DFT results

Compound, Symmetry, System, Method, Remark, Cell volume per atom [Å³/atom], measured
TaNbC2, C2/m, -, DFT-LDA, -, 10.8, -
ordered Rb0.25K0.75I, Cmmm, -, WC, -, 44.8, -
Ni2Cu, P-3m1, +1.5% equibiaxial strain in (0001), DFT-LDA, -, 10.5, -
carbon disulfide (CS2), P42/mnm, at 4 GPa, r2SCAN+D3(BJ), -, 20.3, -
Cd4SSeTe2, Pmm2, -, PET-OMat-S (machine-learned potential), -, 32.0, -
Fe4Co3Pt2, Imm2, -, EAM (force field), -, 11.7, -
C3H5NS2, P-1, at 4.5 GPa, MACE-MPA-0+D3(BJ) (machine-learned potential), -, 9.5, "C3H5NS2 (P-1) at ambient pressure: volume = 11.34 Å³/atom (120 K, diffraction)"
B2 CoFe, -, uniaxial strain ε = +0.8% along [001], PET-OMat-S (machine-learned potential), -, 11.5, unstrained CoFe (Pm-3m): volume = 11.66 Å³/atom (diffraction)
SrCaNI, P-3m1, "P3m1 ordering, 50% unlike pairs", DFT (PBEsol), -, 24.1, -
ordered ZnAs0.75P1.25, P1, -, PET-OMat-S+D3(BJ) (machine-learned potential), -, 20.9, -
WSSe, R3m, -, rev-vdW-DF2, -, 19.2, -
HfCr3N2, P4mm, -, DFT (PBEsol), doubtful, 10.8, -
HfS3, P21/m, -0.5% uniaxial strain along [010], HSE06+D3, -, 20.5, -
Hf6CoTe2, P-62m, -, DFT (PBEsol), -, 19.8, -
Ag7In, Fmmm, -, DFT (PBEsol), -, 17.2, -
AlYAu2, Fm-3m, -, HSE06 hybrid DFT, -, 19.6, -
Sr2Rh4NiSn3, P-4m2, -, MACE-MPA-0 (machine-learned potential), -, 21.5, -
NiCo3Si8, Cmmm, -1.6% equibiaxial strain in (001), DFT (PBEsol), -, 12.3, -
PtIn2SnO6, R3, -, HSE06 hybrid DFT, -, 12.7, -
Ni3Sb4, C2/m, -, PET-OMat-S (machine-learned potential), -, 18.9, -
Cu5Sn, Cmmm, at 16 GPa, PET-OMat-S (machine-learned potential), -, 12.2, -
TiNbPd8, P4/m, at 4 GPa, PET-MAD-S 1.6 (machine-learned potential), -, 14.8, -
Sr2RhCoN, P4/mmm, -, MS0, doubtful: the cell isn't fully relaxed, 22.0, -
ScRh2NiB, P4/mmm, -, r2SCAN meta-GGA, -, 13.1, -
In4SiS3, Cmmm, -, r2SCAN meta-GGA, -, 22.0, -
Ni12In3Sn, P4/mmm, -, SevenNet-l3i5 (machine-learned potential), -, 13.0, -
BaCuPS4, I-4, +1.5% biaxial strain in the (001) plane, HSE06 hybrid DFT, -, 26.8, -
PtPd2Ga, P4/mmm, -, LAK, -, 15.7, -
Ta4VCr5, P4/mmm, -, r2SCAN+rVV10, -, 14.1, -
γ-gallium selenide, R3m, at 1.5 GPa, vdW-DF3-opt1, -, 23.3, GaSe (P63/mmc) at ambient pressure: volume = 24.13 Å³/atom (diffraction)
Ta2Ir5RuGe4, I4/mmm, +1.6% equibiaxial strain in (001), r2SCAN meta-GGA, -, 14.9, -
TlBi2, P6/mmm, -, DFT-LDA, -, 30.2, -